Computed values

formula	space group	case	functional	remark	result	measured
Cd2SbCl	No. 166	-	AM05	-	energy of formation -0.24 eV per atom	-
CrBiMoSb3	No. 6	+2.4% axial strain in the [100] direction	MACE-MPA-0 (machine-learned potential)	-	volume 24.3 Å³ per atom	-
Pb2SbAuTe5	No. 156	-	GGA-PBEsol	-	volume 29.7 Å³ per atom	-
YLuSc2O6	No. 187	keeping the LaYSc2O6 lattice	WC	-	calculated band gap 3.05 eV	-
AgBiO2	No. 99	-	PBE+D4+U	-	volume 15.0 Å³ per atom	-
nickel	No. 225	-	r²SCAN	-	volume 10.5 Å³ per atom	volume 10.94 Å³/atom (293 K, diffraction)
Cs2MnNiI6	No. 164	-	PET-OMat-S (machine-learned potential)	-	elastic constant C11 15.82 GPa; elastic constant C12 7.46 GPa; elastic constant C13 3.67 GPa; elastic constant C33 28.96 GPa; elastic constant C44 -0.99 GPa	-
Mn2IrCo	No. 12	at 7.5 GPa	WC	not the ground state	net moment 0.00 μB per atom	-
Co3PbN	No. 221	-	revPBE	doubtful	energy of formation 0.31 eV per atom	-
YLuAl2O6	No. 146	-	MACE-MPA-0 (machine-learned potential)	without LO-TO splitting	top optical phonon 746 cm⁻¹	-
Pb2FeI6	No. 225	-	LDA	doubtful	density of states within about 0.2 eV of the Fermi level 0.361 states/eV per atom	-
Ag3ClBr2	P-3m1	-	r²SCAN	-	mean electron mass 0.24 electron masses	-
w-boron nitride	-	[1-100]–[11-20] shear strain: +3.38%	PET-OMAD-S (machine-learned potential)	without LO-TO splitting	top optical phonon 1130 cm⁻¹	unstrained BN (hexagonal, AA' stacking, P63/mmc): highest zone-centre phonon 1366 cm⁻¹ (Raman spectroscopy)
HfTiVN3	No. 107	(001) plane strained biaxially by -1%	MACE-MPA-0 (machine-learned potential)	-	volume 10.1 Å³ per atom	-
cubic strontium stannate	No. 221	at 10 GPa	r²SCAN	-	volume 12.8 Å³ per atom	SrSnO3 (Pnma) at ambient pressure: volume 13.07 Å³/atom (diffraction)
TbZn2Ga	No. 225	-	MACE-MPA-0 (machine-learned potential)	-	shear modulus (Hill average) 4.93 GPa; Young's modulus (Hill average) 14.36 GPa; elastic constant C11 71.29 GPa; elastic constant C12 48.53 GPa; elastic constant C44 2.59 GPa; Poisson's ratio (Hill average) 0.457	-
Sn2GeSiO8	No. 65	+2.4% axial strain in the [001] direction	MACE-MPA-0 (machine-learned potential)	-	volume 10.7 Å³ per atom	-
fcc elemental silver	-	-	revPBE	-	volume 18.5 Å³ per atom	volume 16.87 Å³/atom (diffraction)
K2AgF4	I4/mmm	-	PET-MAD-S 1.6 (machine-learned potential)	without LO-TO splitting	top optical phonon 495 cm⁻¹	-
InYO3	No. 156	-	GGA-PBEsol	without LO-TO splitting	top optical phonon 501 cm⁻¹	InYO3 (P63cm): highest zone-centre phonon 611 cm⁻¹ (powder, 295 K, Raman)
luzonite-type In3GaAs4	No. 215	(001) plane strained biaxially by +1.5%	PET-OMat-S (machine-learned potential)	-	volume 28.5 Å³ per atom	-
Y6InGaN8	C2/m	-	LAK	-	calculated band gap 1.42 eV	-
La4YLuO9	No. 8	(100) plane strained biaxially by +0.5%	MACE-MPA-0 (machine-learned potential)	-	energy relative to the unstrained cell 0.106 meV/atom; mean in-plane stress, positive in tension 0.218 GPa	-
antiperovskite Ti3AlC	-	-	r²SCAN+SOC	-	density of states within about 0.2 eV of the Fermi level 0.576 states/eV per atom	-
Cs2Zn3N2O	P6/mmm	-	LDA	-	volume 26.9 Å³ per atom	-
GaIn6P7	R3m	-0.8% biaxial strain in the (0001) plane	GFN1-xTB (tight binding)	-	volume 25.6 Å³ per atom	-
alpha-nickel monosulfide	-	+1% axial strain in the [1-100] direction	SevenNet-l3i5 (machine-learned potential)	-	volume 13.3 Å³ per atom	unstrained NiS (P63/mmc): volume 13.60 Å³/atom (diffraction)
cesium hexafluoroplatinate(IV)	No. 164	-	PET-MAD-S 1.6+D3(BJ) (machine-learned potential)	-	energy of formation -2.43 eV per atom	-
tantalum(IV) sulfide	No. 166	-	PBE+D3(BJ)	-	lattice constant a 3.328 Å; lattice constant c 17.83 Å; density 7.136 g/cm³; mean distance to the nearest neighbour 2.466 Å	TaS2 (phase not stated): density 6.86 g/cm³
TiSiC2	No. 186	(11-20) plane strained biaxially by -1.6%	GGA-PBE	-	lowest optical phonon at the zone centre (negative if imaginary) 79.27 cm⁻¹	-
SbB5P6	No. 38	keeping the AlB5P6 lattice	GFN1-xTB (tight binding)	-	density of states within about 0.4 eV of the Fermi level 0.307 states/eV per atom	-
Sr2TiPbO6	Fm-3m	-	SevenNet-l3i5 (machine-learned potential)	-	shear modulus (Hill average) 63.69 GPa; Young's modulus (Hill average) 166.3 GPa; elastic constant C11 244.9 GPa; elastic constant C12 91.75 GPa; elastic constant C44 56.29 GPa; Poisson's ratio (Hill average) 0.306	-